[r²SCAN] Ba5Zn6 in P-6m2: average volume per atom = 31 Å³/atom
[TM] Y2AuPt3 in P4mm: average volume per atom = 19 Å³/atom
[GGA-PBEsol] Li2TlNbO4 in I-42m: average volume per atom = 14 Å³/atom
[MACE-MPA-0 (machine-learned potential)] Mn5Au7 in C2/m: average volume per atom = 17 Å³/atom
[r²SCAN] MoCo5 in Cmmm: average volume per atom = 11 Å³/atom
[CHGNet 0.3.0 (machine-learned potential)] LaFeO3 in R-3c: average volume per atom = 13 Å³/atom; vs observed: LaFeO3 (Pnma): volume = 12.14 Å³/atom (275 K, diffraction)
[LDA] CuOI in Pna21: average volume per atom = 23 Å³/atom
[r²SCAN] Fe2InTaO6 in R3: average volume per atom = 11 Å³/atom
[r²SCAN] TiPd2Ag4 in C2/m: average volume per atom = 16 Å³/atom
[optB86b-vdW] Re3Si in Fm-3m: average volume per atom = 14 Å³/atom
[r²SCAN] rutile (TiO2): average volume per atom = 10 Å³/atom; vs observed: volume = 10.38 Å³/atom (diffraction)
[PBEsol+D3] InSnO3 in P-31m: average volume per atom = 17 Å³/atom
[SevenNet-l3i5 (machine-learned potential)] Sc2MnCdC in P4/mmm: average volume per atom = 17 Å³/atom
[LDA] MgPbSSe in R3m, [0001] axis strained uniaxially by -1.2%: average volume per atom = 22 Å³/atom
[r²SCAN] TiS2 in P42/mnm: average volume per atom = 20 Å³/atom; vs observed: TiS2 (C2/m): volume = 39.12 Å³/atom (diffraction)
[HSE] NaIn2I3 in Immm: average volume per atom = 41 Å³/atom
[r²SCAN] Ag2ZnSiS2Te2 in C2: average volume per atom = 25 Å³/atom
[r²SCAN+D3(BJ)] OCl2 in I41/amd: average volume per atom = 21 Å³/atom
[MACE-MPA-0 (machine-learned potential)] V2Co3NiSi6 in R3m: average volume per atom = 13 Å³/atom
[r²SCAN] VAu3 in I4/mmm (remark: not the ground state): average volume per atom = 17 Å³/atom
[PET-MAD-S 1.6 (machine-learned potential)] Pt2AsN3 in P21: average volume per atom = 13 Å³/atom
[GGA-PBEsol] Ta2V2HfCr7Mo4 in I-42m: average volume per atom = 14 Å³/atom
[r²SCAN] GaAlPSb in Pmc21: average volume per atom = 24 Å³/atom
[r²SCAN] RhNi3 in Pmmn: average volume per atom = 11 Å³/atom
[SevenNet-0 (machine-learned potential)] Hf3Mo2C3N2 in I4/mmm: average volume per atom = 12 Å³/atom
[rVV10] NO2 in P-1, P = 4.5 GPa: average volume per atom = 11 Å³/atom; vs observed: NO2 (P21/c) at ambient pressure: volume = 13.54 Å³/atom (228 K, diffraction)
[r²SCAN] Ag3Sn in P63/mmc: average volume per atom = 19 Å³/atom; vs observed: Ag3Sn (Pmmn): volume = 18.49 Å³/atom (diffraction)
[r²SCAN] CdPb4S5 in I4/mmm: average volume per atom = 26 Å³/atom
[SOGGA] ZrNi2In5 in I4/mmm: average volume per atom = 18 Å³/atom
[MACE-MPA-0 (machine-learned potential)] Ce2Li2O2TeS in Imma: average volume per atom = 19 Å³/atom
[PET-OMAD-S+D3(BJ) (machine-learned potential)] C10H6Ga2F4N4 in C2/m, [001] axis strained uniaxially by +3%: average volume per atom = 12 Å³/atom
[vdW-DF2] SiC2N4 in Pn-3m, +3% biaxial strain parallel to (001): average volume per atom = 21 Å³/atom